DFT results

Compound; Space group; System; Method; Remark; Result; measured
BiInAg; Imm2, orthorhombic; -; RPBE; -; "electronic DOS in a window of about ±0.2 eV centered on the Fermi energy 0.439 states/eV per atom; average Fermi velocity 9.278 10⁵ m/s"; -
yttrium oxide (010) surface; Pccn, orthorhombic; 18.2 Å film; DFT (PBE); doubtful: it includes the strain energy of another functional's geometry; E_surf 0.50 J/m2; Y2O3 (cubic, Ia-3): mean surface energy = 1.66 J/m² (surface enthalpy)
SnGeSeTe; Pmc21, orthorhombic; two-dimensional (2D) nanosheet, 2 layers; HSE06@PBE; -; calculated E_gap 1.12 eV; -
NbTiO4 (010) surface; Cmmm, orthorhombic; 13.4 Å film; DFT (LDA); -; work function Φ 4.61 eV; -
ZrTiC2 (110) surface; P4/mmm, tetragonal; 15.9 Å film; PET-OMAD-S (machine-learned potential); -; E_surf 1.68 J/m2; -
Pd3CuNi2Co2; Pmm2, orthorhombic; -; DFT (PBEsol); -; calculated E_gap 0.00 eV; -
SnZrS2Se2; Pm, monoclinic; two-dimensional (2D) nanosheet, 1 layer; DFT (LDA); doubtful: it includes the strain energy of another functional's geometry; formation energy per atom -0.86 eV atom⁻¹; -
stishovite (silica); -; (100) surface, 6.3 Å film; BKS (force field); -; E_surf 3.02 J/m2; SiO2 (amorphous): mean surface energy = 0.259 J/m² (296 K, surface in air, HF solution calorimetry)
thallium iodide; I4/mmm, tetragonal; neutral I_i center, under +1% of biaxial strain in the (001) plane, 32-atom cell, I-rich; PET-OMat-S (machine-learned potential); -; E_form 0.77 eV; -
europium iron arsenide; I4/mmm, tetragonal; -; DFT (PBEsol); -; mean atomic volume 16.0 A^3/atom; volume = 18.50 Å³/atom (diffraction)
rock-salt lithium chloride (110) surface; Fm-3m, cubic; 3.6 Å film; HSE06@PBE; -; CBM depth below vacuum 1.60 eV; -
rock-salt magnesium sulfide (110) surface; -; 9.2 Å film; DFT (PBEsol); -; CBM depth below vacuum 3.53 eV; -
Ag3In (100) surface; I4/mmm, tetragonal; 6.3 Å film; PET-OMat-S (machine-learned potential); -; E_surf 0.76 J/m2; -
AlGa2NP2 (100) surface; Imm2, orthorhombic; 7.3 Å film; WC; -; CBM depth below vacuum 4.75 eV; -
Ga2Ni3Sb2; C2/m, monoclinic; -; DFT (PBE); -; electronic DOS in a window of about ±0.2 eV centered on the Fermi energy 0.468 states/eV per atom; -
ThCd3; P63/mmc; -; optB86b-vdW; -; electronic DOS in a window of about ±0.2 eV centered on the Fermi energy 0.553 states/eV per atom; -
anti-CdCl2-type cesium oxide (11-20) surface; -; 10.3 Å film; r2SCAN+D4; -; valence band maximum below the vacuum level 2.16 eV; -
Zn4MgSSe4; R3m, rhombohedral; -; hybrid DFT (HSE06); -; calculated lowest direct band-gap energy E_dir 2.613 eV; -
InKTe2 (101) surface; I4/mcm, tetragonal; 11.1 Å film; DFT (PBEsol); -; valence band maximum below the vacuum level 4.76 eV; -
2H delafossite copper gallium oxide (11-20) surface; -; 5.9 Å film; PBE+D3(BJ); -; CBM depth below vacuum 4.11 eV; -
VTi2HfO8; P-1, triclinic; -; DFT (PBEsol); -; mean atomic volume 10.7 A^3/atom; -
TiCrN2; P4/mmm, tetragonal; Mn_Cr center, 1 in 8; DFT (PBEsol); -; substitution energy 0.31 eV; -
TaMgN2; P4/mmm, tetragonal; -; DFT (r2SCAN); -; "electronic DOS in a window of about ±0.2 eV centered on the Fermi energy 0.170 states/eV per atom; average Fermi velocity 9.725 10⁵ m/s"; -
Zn3SiGe2S9; -; two-dimensional (2D) nanosheet; DFT (PBEsol); doubtful; work function Φ 6.65 eV; -